DFT results

orthorhombic Li2SiO3 in Cmc2_1, -3.6% biaxial strain parallel to (001), zero out-of-plane strain; rSCAN; calculated bandgap: 6.38 eV
δ-MoN in P6_3mc; PBEsol; lattice parameter a: 5.680 Å; c: 5.616 Å; ρ: 9.310 g/cm3; mean nearest-neighbour distance: 2.130 Å; minimum distance from Mo to its nearest neighbors: 2.116 Å; longest center-to-vertex distance in the Mo coordination polyhedron: 2.201 Å; vs observed: a = 5.725, c = 5.608 Å (hexagonal, superstructure cell with doubled axes); MoN (hexagonal): density 9.2 g/cm³ (298 K)
HfZr3S8 in P-4m2; HSE06@PBE; calculated bandgap: 1.74 eV
trigonal InAl5N6 in P3m1, (0001) in-plane biaxial strain of -1.6%; PET-OMAD-S (machine-learned potential); E_strained − E_unstrained: 7.328 meV per atom; mean biaxial stress (tension positive): -6.692 GPa
cubic KNbCl6 in F-43m; MS2 (remark: doubtful: it includes the strain energy of another functional's geometry); relative energy E_rel (reference: P21 structure): 2.46 meV per atom
monoclinic PtNi3 in C2/m, [010] axis strained uniaxially by +2%; PBE; net magnetic moment μ: 0.57 μB per atom; vs observed: unstrained Ni0.75Pt0.25 (alloy): saturation moment per atom 0.44 μB
rhombohedral ordered Cd0.5Mg0.5S in R3m; PBEsol; volume: 23.7 Å³ per atom
hexagonal ordered Si0.5Ge0.5 in P-6m2, +2.4% biaxial strain parallel to (10-10), zero out-of-plane strain; LDA (remark: without LO-TO splitting); top zone-centre optical mode: 472 cm^-1; vs observed: Si0.5Ge0.5 (diamond-type random alloy, Fd-3m): highest zone-centre phonon 490 cm⁻¹ (film, 300 K, Raman scattering)
gray selenium (Se), +1.6% biaxial strain parallel to (0001), zero out-of-plane strain; optB88-vdW; lowest zone-center optical phonon frequency (negative if imaginary): 109.3 cm^-1
tetragonal RuCoNi in I4mm; PBEsol; formation enthalpy: 0.14 eV atom⁻¹
ordered SnS0.5Se1.5, nanosheet; HSE06@PBE; calculated lowest direct band-gap energy E_dir: 1.565 eV
orthorhombic ordered ZrGe0.5Si0.5O4 in Cmm2; PBE; ρ: 5.213 g/cm3; mean nearest-neighbour distance: 1.890 Å; lattice parameter a: 6.507 Å; lattice parameter b: 6.558 Å; c: 6.138 Å; mean distance d_avg of the 6 nearest atoms from the Ge site: 1.951 Å
orthorhombic CaTiAsI in Pmm2; HSE06; calculated bandgap: 0.00 eV
Al8BGe5 in R-3m; PET-OMat-S (machine-learned potential); volume: 20.8 Å³ per atom
trigonal Ge5Si2C in P3m1, [11-20] axis strained uniaxially by -3%; PBEsol; average Poisson strain: 0.696 %
cubic ordered PbHf0.5Ti0.5O3 in Fm-3m; PBEsol (remark: doubtful); conduction-band effective mass: 0.76 m_e
orthorhombic CdZn6O7 in Imm2, in the unit cell of MgZn6O7; PBE; mean nearest-neighbour distance: 1.986 Å; mean distance d_avg of the 4 nearest atoms from the Cd site: 2.183 Å
rhombohedral ZrSi3O8 in R3m, at a pressure of 1.5 GPa; PBE; calculated bandgap: 4.51 eV
rhombohedral AuAsO2 in R-3m; PBE; conduction-band effective mass: 0.42 m_e
trigonal ordered In0.5Ga0.5SbN2 in P3m1; PBEsol; ρ: 6.030 g/cm3; mean nearest-neighbour distance: 2.075 Å; lattice parameter a: 3.489 Å; c: 12.64 Å; mean distance d_avg of the 4 nearest atoms from the Sb site: 2.321 Å
PbTiO3 in Amm2, -2% biaxial strain in the (001) plane; GW (G0W0 from PBE); calculated bandgap: 3.95 eV
trigonal TaMo3S5Se3 in P3m1; HSE06; calculated bandgap: 0.00 eV
monoclinic ordered Sn0.5Ge0.5O2 in P2_1/c, (001) in-plane biaxial strain of +3%; PBE; longest center-to-vertex distance in the Sn coordination polyhedron: 2.124 Å; out-of-plane strain normal to (001): -1.928 %
rhombohedral NbMn in R-3m; PET-MAD-S 1.6 (machine-learned potential); volume: 14.8 Å³ per atom